DFT results

DFT (PBE) run on KHAs2O6 in P2_1/c, +2.4% equibiaxial strain in (100) finished: atomic volume = 14.6 Å³/atom [expt.: unstrained KHAs2O6 (P21/c): volume 13.29 Å³/atom (293 K, diffraction)]
optB86b-vdW run on Al2GaInN4 in P3m1 finished: me* = 0.24 m0
AM05 run on Al2ZnSrAs in P3m1 finished: formation energy from the elements = -0.24 eV/atom
WC run on AuCrO2 in R-3m, on the lattice of AgCrO2 finished: magnetization M = 0.75 μB/atom
DFT (PBEsol) run on WTa5N6 in R3, under 6 GPa finished: atomic volume = 12.3 Å³/atom
PBE+D3(BJ) run on WMoSe4 in P-6m2 finished: formation energy from the elements = -0.62 eV/atom
DFT (PBEsol) run on YIn3Sc4N8 in Pm, +1.6% equibiaxial strain in (001) finished: atomic volume = 12.4 Å³/atom
GFN1-xTB (tight binding) run on cubic titanium disulphide, +1.5% equibiaxial strain in (001) (remark: without LO-TO splitting) finished: top zone-centre optical mode = 330 cm^-1
revTPSS run on LaSc3B4O12 in R32, on the lattice of LaFe3B4O12 finished: computed band gap = 4.90 eV
r2SCAN+D3(BJ) run on In8Te3Se3S2 in Pm finished: computed minimum direct band gap = 0.629 eV
r2SCAN meta-GGA run on Hf2ZnMgO6 in R3, under biaxial strain of +1% in the (11-20) plane, other dimensions fixed (remark: doubtful) finished: strain-induced change in total energy = 2.695 meV/atom
PBEsol0 run on wurtzite magnesium telluride finished: computed minimum direct band gap = 3.990 eV [expt.: band gap 3.49 eV (β, wurtzite, direct)]